Simulation summary

| crystal | symmetry | case | experimental value | method | remark | result |
|---|---|---|---|---|---|---|
| wurtzite copper monochloride | #186 | - | CuCl (F-43m): shear modulus = 8.9 GPa, Young's modulus = 24.8 GPa | GFN1-xTB (tight binding) | - | GH 12.31 GPa; Hill-averaged Young's modulus 34.53 GPa; stiffness matrix element C11 75.18 GPa; stiffness matrix element C12 51.55 GPa; stiffness matrix element C13 48.34 GPa |
| KLa₂TaO₆ | #14 | - | - | GGA-PBEsol | - | average of the 6 shortest interatomic distances from the K site 2.686 angstrom |
| Ba₂HfZrP₄ | #99 | (001) biaxial strain, ε∥ = +2%, ε⊥ = 0 | - | GGA-PBEsol | doubtful | density of states N(E) averaged over approximately EF ± 0.2 eV 0.072 states/eV per atom |
| LiNbO3-type TiFeO₃ | - | - | density = 4.9 g/cm³ (wangdaodeite (LiNbO3 type)), a = 5.123, c = 13.76 Å (powder diffraction) | GGA-PBE | not the ground state | theoretical density 4.798 g/cc; mean distance to the closest neighbouring atom 1.933 angstrom; lattice parameter along the a axis 5.106 angstrom; lattice constant c 13.95 angstrom; average of the 6 shortest interatomic distances from the Fe site 2.101 angstrom |
| YAl₂BN₄ | #6 | - | - | GGA-PBE | - | electron effective mass m* 0.34 mₑ |
| Ru₄Pt | #164 | -3% isotropic strain within the (0001) plane | - | PET-OMat-S (machine-learned potential) | - | volume per atom 13.6 Å³/atom |
| TaWS₂Se₂ | #156 | +2.4% isotropic strain within the (0001) plane | - | r2SCAN+D3(BJ) | - | lattice parameter along the a axis 3.389 angstrom; lattice constant c 12.53 angstrom; theoretical density 7.817 g/cc; mean distance to the closest neighbouring atom 2.497 angstrom; distance from tungsten to the closest atom in its first coordination shell 2.448 angstrom; maximum distance from W to its first-shell neighbors 2.559 angstrom |
| NbMoN2 | P-3m1 | - | - | GGA-PBE | - | density of states N(E) averaged over approximately EF ± 0.2 eV 0.386 states/eV per atom; mean Fermi speed 6.126 10⁵ m/s |
| Sn₂Ge₂Se₃Te | #6 | +0.75% isotropic strain within the (001) plane | - | GGA-PBE | - | calculated band gap 0.53 eV |
| AuAgPd₂In₂ | #187 | using the AuAgCu₂In₂ cell parameters | - | GGA-PBE | doubtful | density of states N(E) averaged over approximately EF ± 0.2 eV 0.354 states/eV per atom |
| LaBiAl₂O₆ | #155 | - | - | GGA-PBE | - | volume per atom 11.2 Å³/atom |
| InSbSeTe₂ | - | sheet, using the BiSbSeTe₂ cell parameters | - | r²SCAN | doubtful | electron affinity (EA) 4.36 eV |
| In₂GaN₂Sb | #156 | - | - | GGA-PBEsol | - | theoretical density 6.781 g/cc; mean distance to the closest neighbouring atom 2.167 angstrom; lattice parameter along the a axis 3.291 angstrom; lattice constant c 11.73 angstrom; average of the 4 shortest interatomic distances from the N site 2.050 angstrom |
| LiInOTe | #25 | - | - | GGA-PBEsol | - | bulk elastic modulus 36 GPa |
| aluminium nitride | - | - | shear modulus = 130 GPa, Young's modulus = 320 GPa (ceramic, 170 W/m/K grade substrate), C11 = 402.5 GPa (wurtzite), C12 = 149 GPa (wurtzite, 298 K), C13 = 100 GPa | DFT-LDA | - | GH 123.8 GPa; Hill-averaged Young's modulus 310.6 GPa; stiffness matrix element C11 396.4 GPa; stiffness matrix element C12 144.6 GPa; stiffness matrix element C13 112.8 GPa |
| YAlSe₃ | #167 | - | - | GGA-PBE | doubtful: it includes the strain energy of another functional's geometry | energy relative to the Imma phase 23.64 meV atom⁻¹ |